DFT results

With LDA, we obtain for TaP(112̄0) surface (#187) (9.9 Å film) a calculated band gap of 0.00 eV. When bulk TaP (I41md) is measured, the band gap is 0 eV (metallic, no gap).
Calculations on Sn₃S₂Se₄ (#12) with r2SCAN+D3(BJ) yield a lattice constant a of 13.95 Å, a lattice constant b of 3.773 Å, a lattice constant c of 8.949 Å, a density of 5.381 g/cm³, a mean distance to the nearest neighbour of 2.644 Å and a β of the conventional cell of 105.3 °.
Calculations on InTe (P63/mmc) with HSE06@PBE yield a calculated band gap of 0.71 eV. When InTe (P63/mmc) is measured, the band gap is 2.1 eV (film, 1 layer, scanning tunnelling spectroscopy).
Calculations on a (111)-cut slab of Au₃Cu (about 9 Å thick, with Mg for the outermost Au) with GGA-PBE yield a calculated band gap of 0.00 eV.